Calculated properties

formula & space group & case & expt. & method & remark & result \\
\hline
C3H5N3O8 & Cmc21 & -1% biaxial strain in the (001) plane & - & r2SCAN+D3(BJ) & - & longest distance from C to its first shell of neighbours 1.087 Å; strain normal to the (001) plane 0.660 % \\
LaBiIn2O6 & Pmn21 & -0.5% biaxial strain in the (010) plane & - & PBEsol & - & volume 13.7 Å³ per atom \\
Ti$_{2}$N$_{2}$S & P$\bar{3}$m1, No. 164 & - & - & HSE06 & doubtful & calculated band gap 0.30 eV \\
Ba2Ag2S2Se & C2/m & - & - & PBEsol & - & hole mass (harmonic mean over directions) 0.713 m_e; shear modulus (Hill average) 20.05 GPa; Young's modulus (Hill average) 52.35 GPa; Poisson's ratio (Hill average) 0.305; longitudinal speed of sound in a polycrystal 3.601 km/s \\
lutetium manganese iridium arsenide Lu$_{2}$MnIr$_{4}$As$_{3}$ & P$\bar{4}$m2, No. 115 & - & - & vdW-DF & not the ground state & density of states within about 0.2 eV of the Fermi level 0.503 states/eV per atom; spin polarisation near the Fermi level -0.99 %; largest spin moment on one atom 2.167 μB \\
AgAuS2 & C2/m & +2.25% biaxial strain in the (010) plane & - & HSE06+D3(BJ) & doubtful & calculated band gap 0.52 eV \\
Sc2Ti2Ni7Pd5 & I-42m & -1.5% biaxial strain in the (001) plane & - & r2SCAN & - & strain normal to the (001) plane 1.701 % \\
Mn$_{2}$GeBr$_{6}$ & P$\bar{3}$1m, No. 162 & - & - & r2SCAN+rVV10 & - & formation energy -1.21 eV per atom \\
uranium arsenide & P6$_{3}$/mmc, No. 194 & started as wurtzite & UAs (NaCl type, Fm-3m): ordered moment 1.9 μB (for U, type f1 magnetic phase, neutron diffraction) & LDA & - & density of states within about 0.2 eV of the Fermi level 3.756 states/eV per atom; mean Fermi velocity 0.630 10⁵ m/s; spin polarisation near the Fermi level 87.88 %; largest spin moment on one atom 2.101 μB; energy relative to the Pm-3m structure 470.8 meV/atom \\
Ag-Cu-Pt compound Ag$_{2}$Cu$_{4}$Pt & Imm2, No. 44 & +3.6% uniaxial strain along [100] & - & EAM (force field) & doubtful: it relaxed to a cell whose proportions differ from the given one's by over 8% & uniaxial stress, positive in tension 1.226 GPa \\
CsCl-type iron rhodium & - & - & a = 2.987 Å (288 K, prepared by melting, X-ray diffraction) & PBEsol & - & lattice constant a 2.965 Å; density 10.12 g/cm³; mean distance to the nearest neighbour 2.568 Å \\
vanadium aluminum carbide MAX phase & - & - & formation enthalpy -188 kJ/mol (give or take 0.037, at 298 K, from a reaction's equilibrium temperature) & HSE06 & doubtful: it includes the strain energy of another functional's geometry & formation energy -0.65 eV per atom \\
ZrNiGa & P63/mmc & - & - & PET-OMat-S (machine-learned potential) & - & shear modulus (Hill average) 42.59 GPa; Young's modulus (Hill average) 114.8 GPa; elastic constant C11 215.4 GPa; elastic constant C12 111.8 GPa; elastic constant C13 106.1 GPa; elastic constant C33 120.4 GPa \\
TiNi3SiGe & P-6m2 & at 4 GPa & - & r2SCAN & - & density of states within about 0.2 eV of the Fermi level 0.650 states/eV per atom \\
YFeB & P4/nmm & +3% biaxial strain in the (001) plane & - & PBEsol+SOC & - & magnetic moment 0.01 μB per atom \\
HgMg2Zn2STe4 & P1 & - & - & PBEsol & - & volume 29.0 Å³ per atom \\
V3Ru3Ga2 & R3m & - & - & PET-MAD-S 1.6 (machine-learned potential) & - & formation energy -0.41 eV per atom \\
Pb$_{3}$SSe$_{2}$ & C2/c, No. 15 & - & - & MS0 & doubtful: it includes the strain energy of another functional's geometry & formation energy -0.50 eV per atom \\
Rh-Co-Al compound RhCoAl$_{2}$ & P4/mmm, No. 123 & P4/mmm order with 67% unlike pairs & - & PET-OMat-S (machine-learned potential) & - & formation energy -0.82 eV per atom \\
ordered Ga$_{0.5}$Al$_{0.5}$As & P3m1, No. 156 & - & - & LDA & - & electron effective mass 0.07 electron masses \\
strontium gold aluminum germanide Sr$_{2}$Au$_{3}$AlGe$_{4}$ & P$\bar{4}$m2, No. 115 & - & - & PBEsol & - & volume 20.8 Å³ per atom \\
ZrSPo & Pnma, No. 62 & - & - & r2SCAN+D3(BJ) & - & bulk modulus 29 GPa \\
Ba-Mg-Co-Pt compound Ba$_{2}$Mg$_{4}$CoPt & Amm2, No. 38 & Amm2 order with 67% unlike pairs & - & HSE06 & - & calculated band gap 0.00 eV \\
NaHCl$_{2}$ & Pnnm, No. 58 & +4.5% uniaxial strain along [010], other dimensions held & - & HSE06 & - & mean distance to the nearest neighbour 1.882 Å; shortest distance from Cl to its first shell of neighbours 1.552 Å; longest distance from Cl to its first shell of neighbours 1.552 Å \\